First-principles data

* RbAlPBr (space group Cc), (100) in-plane biaxial strain of +1%: vdW-DF-C09 average volume per atom 30 Å^3/atom
* PNbS4 (space group I-4), +2% biaxial strain in the (001) plane: DFT-PBE average volume per atom 28 Å^3/atom
* TiNb₃Co₄ (space group P4/mmm), (001) in-plane biaxial strain of -1%: DFT-PBE average volume per atom 14 Å^3/atom
* FePtNi₂ (space group Pmmm), (001) in-plane biaxial strain of +1.2%: EAM (force field) average volume per atom 12 Å^3/atom
* CaCdO2 (space group P4/mmm), +3.6% biaxial strain in the (001) plane: PET-OMAD-S (machine-learned potential) average volume per atom 14 Å^3/atom
* La₄N₂O₃ (space group P6̄m2), at 4.5 GPa: PET-OMat-S (machine-learned potential) average volume per atom 18 Å^3/atom
* Ta₂TiC₃ (space group C2/m), uniaxially strained by -1.5% along [100]: CHGNet 0.3.0 (machine-learned potential) average volume per atom 11 Å^3/atom
* HfZrS4 (space group P-3m1), +1.6% biaxial strain in the (0001) plane: DFT (LDA) average volume per atom 21 Å^3/atom
* BaSrTi₂O₆ (BST 50/50) (space group P4/mmm), (001) in-plane biaxial strain of +0.75%: PET-OMat-S (machine-learned potential) average volume per atom 13 Å^3/atom
* ordered Zr₀.₅Ti₀.₅Se₂ (space group P4̄m2), at 2 GPa: DFT-PBEsol average volume per atom 21 Å^3/atom; vs measured: Zr0.5Ti0.5Se2 (P2/m) at ambient pressure: volume 23.13 Å³/atom (diffraction)
* HfVO₄ (space group I4₁md): PET-OMat-S (machine-learned potential) average volume per atom 12 Å^3/atom
* In3SbSeTe5 (space group Cm): PET-OMAD-S (machine-learned potential) average volume per atom 29 Å^3/atom
* LaBi₃O₈ (space group Cm), (100) in-plane biaxial strain of +3%: DFT-PBEsol average volume per atom 15 Å^3/atom
* RuCo2TiSi8 (space group P4/mmm): DFT (LDA) average volume per atom 14 Å^3/atom
* Fe₇Co (space group Im3̄m): EAM (force field) average volume per atom 12 Å^3/atom
* B4PN3 (space group P-43m): RPBE average volume per atom 7 Å^3/atom
* WSiC₂ (space group P3m1), (0001) in-plane biaxial strain of -1%: SevenNet-0 (machine-learned potential) average volume per atom 11 Å^3/atom
* face-centered cubic zirconium: DFT-r2SCAN average volume per atom 23 Å^3/atom; vs measured: Zr (Im-3m): volume 23.72 Å³/atom (diffraction)
* ordered In₀.₅Ga₀.₅Te (space group P6̄m2): DFT (LDA) average volume per atom 31 Å^3/atom
* Ni₃Cu₃Sn₂ (space group Pm), uniaxially strained by -2% along [100]: MACE-MPA-0 (machine-learned potential) average volume per atom 14 Å^3/atom
* α-nickel sulphide (space group P6₃/mmc), (0001) in-plane biaxial strain of +1.2%: DFT (LDA) average volume per atom 13 Å^3/atom; vs measured: unstrained NiS (P63/mmc): volume 13.60 Å³/atom (diffraction)
* GeBi2Sb2Te7 (space group P-3m1): rev-vdW-DF2 average volume per atom 32 Å^3/atom
* TiCu (space group P6̄m2), at 7.5 GPa: revPBE average volume per atom 14 Å^3/atom; vs measured: TiCu (P4/mmm) at ambient pressure: volume 14.08 Å³/atom (diffraction)
* wurtzite BeO (space group P63mc): DFT-PBEsol average volume per atom 7 Å^3/atom; vs measured: volume 6.90 Å³/atom (diffraction)
* body-centered cubic cobalt metal: DFT-PBE average volume per atom 11 Å^3/atom; vs measured: Co (Fm-3m): volume 11.17 Å³/atom (diffraction)
* Sn₂Zr₂CGe₃ (space group R3m): PET-OMat-S (machine-learned potential) average volume per atom 25 Å^3/atom
* CsRbYTlCl₆ (space group F4̄3m): PET-MAD-S 1.6 (machine-learned potential) average volume per atom 36 Å^3/atom
* Pr2TiAlO6 (space group R-3), +1% uniaxial strain along [0001]: SevenNet-l3i5 (machine-learned potential) average volume per atom 12 Å^3/atom
* W₂MoN₃ (space group P6̄m2), (0001) in-plane biaxial strain of +1%: PET-MAD-S 1.6 (machine-learned potential) average volume per atom 10 Å^3/atom
* Ni₃Fe (space group R3̄m), (0001) in-plane biaxial strain of -1.5%: EAM (force field) average volume per atom 10 Å^3/atom; vs measured: unstrained Ni3Fe (Pm-3m): volume 11.14 Å³/atom (diffraction)
* Ag₃Cu₃Sn₂ (space group Pmm2), (001) in-plane biaxial strain of -1%: DFT-PBEsol average volume per atom 16 Å^3/atom
* SrMg₄Hf (space group P6̄m2): SevenNet-l3i5 (machine-learned potential) average volume per atom 26 Å^3/atom